Simulation summary

Compound, Space group, Case, expt., Functional, Remark, Result
cubic NO₂, No. 204, -, highest zone-centre phonon 1724 cm⁻¹ (Raman), r2SCAN+D3(BJ), without LO-TO splitting, highest optical phonon frequency at Γ 1799 cm^-1
LiCa2PSe, P4/mmm, -1.5% biaxial strain in the (001) plane, -, GGA-PBEsol, -, volume per atom 24.8 Å^3/atom
tetragonal barium lithium gold oxide (Ba₂LiAuO₄), No. 123, -, -, GGA-PBEsol, doubtful, low-frequency dielectric constant 22.0
CsTaOBr2Cl2, C2, -, -, HSE, doubtful: it includes the strain energy of another functional's geometry, ΔH_mix relative to CsTaOCl₄ (C2) and CsTaOBr₄ (C2) -3.241 meV per atom
AlB5N6, P3m1, at 2.5 GPa, -, r²SCAN, without LO-TO splitting, highest optical phonon frequency at Γ 1275 cm^-1
ScCoNiB2, I-4m2, on the lattice of YCoNiB2, -, r²SCAN, -, density of states N(E) averaged over approximately EF ± 0.2 eV 0.432 states/eV per atom; intraband plasma frequency ωp (isotropic average) 4.432 eV; in-plane Drude plasma frequency 4.013 eV; unscreened plasma frequency along c 5.168 eV; ρ0λ averaged over transport directions 12.25 10⁻¹⁶ Ω m²; resistivity–mean free path product in the basal plane 14.54 10⁻¹⁶ Ω m²
cubic yttrium aluminum oxide (Y₆Al₂O), No. 225, -, -, SCAN+rVV10, -, formation enthalpy -0.91 eV atom⁻¹
cubic yttrium gallium carbide (Y₃GaC), No. 221, -, -, HSE, "doubtful: differences from other cells or methods may come from unequal k-meshes, smearings or other settings", lowest zone-centre optic mode frequency (negative when imaginary) 93.60 cm^-1
Cu2GaAlS4, I-4, -, -, r²SCAN, without LO-TO splitting, highest optical phonon frequency at Γ 437 cm^-1
tetragonal intermetallic WMnIrRh, No. 119, -, -, r²SCAN, not the ground state, volume per atom 14.3 Å^3/atom
cubic lithium magnesium platinum antimonide (LiMgPtSb), No. 216, -, -, N12-SX, -, density of states N(E) averaged over approximately EF ± 0.2 eV 0.092 states/eV per atom
tetragonal hafnium ruthenium nickel silicide (HfRuNiSi₂), No. 119, -, -, GGA-PBEsol, -, lowest zone-centre optic mode frequency (negative when imaginary) 116.0 cm^-1
tetragonal intermetallic FeMn₂CoAl₂, No. 139, -, -, r²SCAN, -, density of states N(E) averaged over approximately EF ± 0.4 eV 0.667 states/eV per atom; degree of spin polarisation around EF -44.24 %; maximum zone-centre vibrational frequency of the computational cell 365.7 cm^-1; largest local spin magnetic moment μ_spin 3.383 Bohr magnetons; ΔH_mix relative to FeCo₃Al₂ (P4/mmm) and FeMn₃Al₂ (P4/mmm) 65.86 meV per atom
MgAu2GeO4, I-4, on the lattice of MgAg2GeO4, -, HISS, doubtful, computed energy gap 1.08 eV
orthorhombic nickel silicide (NiSi), No. 59, -, "NiSi (Pnma): band gap 0 eV (a metal, no gap)", SCAN+rVV10, -, computed energy gap 0.00 eV
rhombohedral manganese platinum fluoride (MnPtF₆), No. 148, -, -, HISS, -, net magnetization 0.00 μB per atom
cubic intermetallic Ti₆InBi, No. 200, -, -, LDA, -, formation enthalpy -0.20 eV atom⁻¹
trigonal rhodium zinc antimonide (Rh₃Zn₂Sb), No. 164, -, -, PET-OMat-S (machine-learned potential), -, C44 34.97 GPa; polycrystalline Poisson's ratio ν (Hill average) 0.379; polycrystalline longitudinal sound velocity 4.573 km/s; polycrystalline transverse sound velocity 2.022 km/s; Debye temperature from elastic constants 275.6 K
ZrSi2C3, Pmm2, -, -, PET-OMAD-S (machine-learned potential), -, G_VRH 67.60 GPa; VRH-averaged elastic modulus E 180.0 GPa; polycrystalline Poisson's ratio ν (Hill average) 0.331; polycrystalline longitudinal sound velocity 8.006 km/s; polycrystalline transverse sound velocity 4.023 km/s; Debye temperature from elastic constants 584.2 K
rhombohedral indium sulfide (In₂S), No. 166, -, -, r²SCAN, -, computed energy gap 0.00 eV
tetragonal intermetallic Mg₂LaZn₂, No. 139, -2% biaxial strain in the (110) plane, -, vdW-DF2, doubtful: the differences between the cells may be largely numerical noise or rounding, lowest zone-centre optic mode frequency (negative when imaginary) 97.21 cm^-1
rhombohedral lead hafnium oxide (PbHfO₃), No. 148, -, "PbHfO3 (perovskite, Pbam): band gap 3.4 eV (optical measurement)", WC, -, computed energy gap 2.95 eV
cubic ruthenium copper phosphide (RuCuP), No. 216, on the lattice of RuPdP, -, GGA-PBEsol, -, density of states N(E) averaged over approximately EF ± 0.2 eV 0.521 states/eV per atom; ⟨vF⟩ 5.894 10⁵ m/s
orthorhombic intermetallic WRh₂Cu, No. 47, -, -, PET-MAD-S 1.6 (machine-learned potential), -, G_VRH 96.20 GPa; VRH-averaged elastic modulus E 251.8 GPa; polycrystalline Poisson's ratio ν (Hill average) 0.308; polycrystalline longitudinal sound velocity 5.058 km/s; polycrystalline transverse sound velocity 2.662 km/s; Debye temperature from elastic constants 368.9 K